* Ti2Pd3 (Cmcm): DFT (r2SCAN) share of sunlight that a flat surface absorbs 47 %, plasmonic quality −ε1/ε2 at 633 nm 0.00, reflectance at 633 nm 46 %, transmittance of daylight through a film 10 nm thick 23 %, contrast of the reflectance between polarisations at 633 nm 9 points, ratio of the second-greatest to the greatest of the three principal plasma energies 0.95
* aluminogermanate sodalite Na4Al3Ge3O12I: DFT (r2SCAN) electronic permittivity 2.46, lowest optical vibration at Γ 39 cm⁻¹, highest vibration at Γ, with the longitudinal shift 965 cm⁻¹, mean frequency of the polar vibrations 115 cm⁻¹
* CaAu (Pm-3m): DFT (PBEsol) volume 22.7 Å³ per atom
* beta-HfNCl: r²SCAN+rVV10 energy of formation -2.20 eV per atom
* SnS2 (I-42d): hybrid DFT (HSE06) calculated band gap 2.79 eV [measured: SnS2 (P-3m1): band gap 2.34 eV (indirect absorption edge at 5-300 K)]
* FeSi2 (P4/mmm): DFT (r2SCAN) density 5.06 g/cm³, energy above competing phases 71 meV/atom, cohesive energy 4.88 eV/atom, states at Fermi level 0.30 per eV per atom [measured: density 4.99 g/cm³ (ferdisilicite (tetragonal))]
* TlGe2I5 (I4/mcm): r²SCAN+rVV10 density-of-states mass of the electrons 0.80 mₑ, electron mass in the lightest direction 0.18 mₑ, electrons' distance to the next band at their edge 0.82 eV, density-of-states mass of the holes 2.62 mₑ, hole mass in the lightest direction 1.05 mₑ, hole mass in the heaviest direction 1.26 mₑ
* Mg2NiPtSn2 (P-4m2): DFT (r2SCAN) width of the hyperbolic range of photon energy 0.00 eV, chroma C* 11, lightness L* 79, redness a* 1, yellowness b* 11, least plasma energy over polarisations 6.00 eV
* Lu3H2O3I (R3m): hybrid DFT (HSE06) calculated band gap 1.97 eV
* K2PtS2 (Immm): DFT (r2SCAN) (remark: without LO-TO splitting) top optical phonon 351 cm⁻¹
* SrNiBN (P4/nmm): DFT (r2SCAN) density 5.40 g/cm³, energy above competing phases 29 meV/atom, cohesive energy 5.19 eV/atom, states at Fermi level 0.08 per eV per atom
* K3AuSe2 (R-3c): r²SCAN+rVV10 (remark: without LO-TO splitting) top optical phonon 240 cm⁻¹
* Mn2ON (P4/mmm): DFT (r2SCAN) energy of formation -1.18 eV per atom
* Y2CBr2 (P-3m1), temperature: 300: r²SCAN+rVV10 lattice thermal conductivity in r2SCAN with dispersion forces at 300 K in the best direction 10.2 W/(m K), mean lattice thermal conductivity with one isotope of each element at 300 K by the Boltzmann equation in r2SCAN 7.27 W/(m K), share of the heat-carrying phonons' scattering that is by four-phonon collisions at 300 K by the Boltzmann equation in r2SCAN 6 %, free path beyond which half of the heat is carried at 300 K by the Boltzmann equation in r2SCAN 41.5 nm
* PbIBr (R-3m): r²SCAN+rVV10 volume 38.7 Å³ per atom
* LiYSe2 (R-3m): DFT (r2SCAN) electronic permittivity 6.08